First-principles data

Calculations on CeKCs2I6 [I4/m] with r2SCAN+U yield a density of 3.86 g/cm³ and an energy above competing phases of 13 meV/atom.
With HSE06 hybrid DFT, we obtain for Y2CF2 [P-3m1] a calculated least direct gap of 2.14 eV.
With r2SCAN meta-GGA, we obtain for SrGaGeH [P3m1] a net moment of 0.0 μB per atom.
Calculations on ZnPd2Ti [I4/mmm] with r2SCAN meta-GGA yield a net moment of 0.0 μB per atom.
With HSE06 hybrid DFT, we obtain for Yb2NaF5 [Pbam] a calculated band gap of 2.6 eV.
Calculations on AuBiK2O4 [C2/m] with r2SCAN meta-GGA yield a calculated band gap of 0.4 eV.
Calculations on MnO [P4/nmm] with r2SCAN meta-GGA yield a net moment of 0.0 μB per atom.
Calculations on ZrThO4 [C2/c] (compare: mixture) with PBEsol against the same mixture yield an energy in PBEsol above the mixture of its competing phases of 52 meV per atom.
With HSE06 hybrid DFT, we obtain for TaZnO3F [Pc] a calculated least direct gap of 5.92 eV.
With DFT (PBE), we obtain for Re3CrHf2 [P63/mmc] an energy of formation of -0.3 eV per atom.
With r2SCAN+U, we obtain for Cr2Li3O5 [C2] an energy of formation of -2.3 eV per atom.
With PBE force theorem, Monte Carlo, we obtain for CoHgCsF6 [I-4m2] (transition: Néel) a Néel temperature by the force theorem of 99 K.
With r2SCAN meta-GGA, we obtain for GaRe2Ta2 [R-3m] a volume of 16 Å³ per atom.
Calculations on OsFeB4 [Pmn21] with r2SCAN meta-GGA yield a net moment of 0.0 μB per atom.
With r2SCAN+D4, we obtain for (C3H3N3)2(I2) [P-1] an energy of formation of 0.1 eV per atom.
Calculations on CoBe4Al [F-43m] with r2SCAN meta-GGA yield an energy of formation of -0.3 eV per atom.
With r2SCAN meta-GGA, we obtain for AlAu3Na2 [R-3m] a density of 9.47 g/cm³, an energy above competing phases of -29 meV/atom, a cohesive energy of 3.09 eV/atom and a states at Fermi level of 0.21 per eV per atom.
With a Pourbaix diagram (r2SCAN+U, with tabulated energies of ions and oxides), we obtain for double perovskite MnNiLu2O6 (pH: 7) a driving force to decompose in water at pH 7 and 1.23 V of 0.06 eV per atom, a share of its atoms other than O and H that dissolve or leave as gas at pH 7 and 1.23 V of 50 % and a volume of the solids with oxygen that it turns into at pH 7 and 1.23 V, over its own of 0.6.
With r2SCAN meta-GGA, we obtain for CoMgSi [P4122] (no spin) a bulk modulus of 130 GPa.
With r2SCAN meta-GGA, we obtain for GaLiH4 [Cmcm] a volume of 11 Å³ per atom.
With DFT (PBE), we obtain for LaCsTe2 [R-3m] a calculated least direct gap of 2.12 eV.
Calculations on HgTe [Pnma] with r2SCAN+rVV10 yield a net moment of 0.0 μB per atom.
With r2SCAN+U, we obtain for Rb2AgFeCl6 [Fm-3m] an energy of formation of -1.5 eV per atom.
With r2SCAN+rVV10, we obtain for Ra3O2F4 [Immm] a volume of 21 Å³ per atom.